Computed values

Formula & Symmetry & observed & Method & Remark & E$_{form}$ [eV per atom] \\
\hline
Hf$_2$V$_3$Pt & R$\bar{3}$m & - & DFT-HSE06 & - & -0.49 \\
Sc3IrGaAl2Ge2 & Amm2 & - & DFT-HSE06 & doubtful: it includes the strain energy of another functional's geometry & -0.98 \\
Al$_3$Rh$_3$Ni$_2$PdZn$_3$ & Imm2 & - & DFT-r2SCAN & - & -0.69 \\
La2Zr2O7 & C2/m & La2Zr2O7 (Fd-3m): formation enthalpy -4102 kJ/mol (powder, 298 K, high-temperature oxide melt drop solution calorimetry) & DFT (LDA) & doubtful: it includes the strain energy of another functional's geometry & -3.68 \\
TaTiMn$_4$ & F$\bar{4}$3m & - & mBEEF & doubtful & 0.03 \\
CrAg8 & I4/mmm & - & AM05 & doubtful: it includes the strain energy of another functional's geometry & 0.15 \\
NaFePb2O6 & R3 & - & DFT-HSE06 & - & -0.99 \\
ordered Cs$_{0.5}$Li$_{0.5}$H$_2$N & Pm & - & RPA@r2SCAN & doubtful: it includes the strain energy of another functional's geometry & -0.34 \\
Al$_3$As$_2$Sb & Imm2 & - & revTPSS & doubtful: it includes the strain energy of another functional's geometry & -0.31 \\
calcium indium oxide & Fd$\bar{3}$m & - & DFT (LDA) & doubtful: it includes the strain energy of another functional's geometry & -2.30 \\
ScPd$_4$ZnGa$_2$ & P4/mmm & - & DFT-PBEsol & - & -0.73 \\
CaZn$_2$In & Fm$\bar{3}$m & - & DFT-PBEsol & - & -0.24 \\
K$_2$TlTaSe$_4$ & I$\bar{4}$2m & - & MACE-MPA-0+D3(BJ) (machine-learned potential) & - & -0.96 \\
Ca2CdBr6 & C2/m & - & rVV10 & - & -1.93 \\
LiFeF$_6$ & R$\bar{3}$ & - & DFT-r2SCAN & - & -2.32 \\
MgRu2ZnGa2 & P-3m1 & - & r2SCAN+SOC & - & -0.21 \\